Crystal & Space group & Case & Method & Remark & Result & expt. \\
\hline
SnGeSb4Te8 & C2/m & sheet, 1 layer & HSEsol & - & calculated direct gap E_g,dir 0.993 eV & - \\
monoclinic SiO2 (010) & Cc, No. 9 & film thickness 4.4 Å & LDA & - & calculated direct gap E_g,dir 5.526 eV & bulk SiO2 (P42/mnm): optical gap 8.75 eV (single crystal, 290 K, optical absorption threshold) \\
tetragonal ZnCr2S4 (zinc chromium sulfide) & I4_1/amd, No. 141 & In dopant on a Zn site, substituted fraction x = 1/4 & PBE & - & substitution energy E_sub 0.9 eV & - \\
CrSi & P213 & (001) surface, 6.8 Å film & PBE & doubtful & electron work function 4.4 eV & CrSi (P213): work function 3.47 eV (298 K) \\
CoNiSi4 & P4/mmm & neutral C interstitial, 24-atom cell & PBEsol & - & largest displacement magnitude among host-lattice atoms 0.298 Å & - \\
CuPt-ordered GaAlAs2 & R3m & (11-20) surface, 10.0 Å film & revPBE+D3(BJ) & - & ionisation energy 4.9 eV & - \\
orthorhombic TiSiO4 & Cmmm, No. 65 & - & SevenNet-l3i5 (machine-learned potential) & - & bulk modulus B 222 GPa & - \\
tetragonal Cd2SSe & P-4m2, No. 115 & neutral vacancy on the Cd sublattice, 32 atoms per supercell, pure elements as reference & PBEsol & doubtful: it includes the strain energy of another functional's geometry & formation enthalpy 3.8 eV & - \\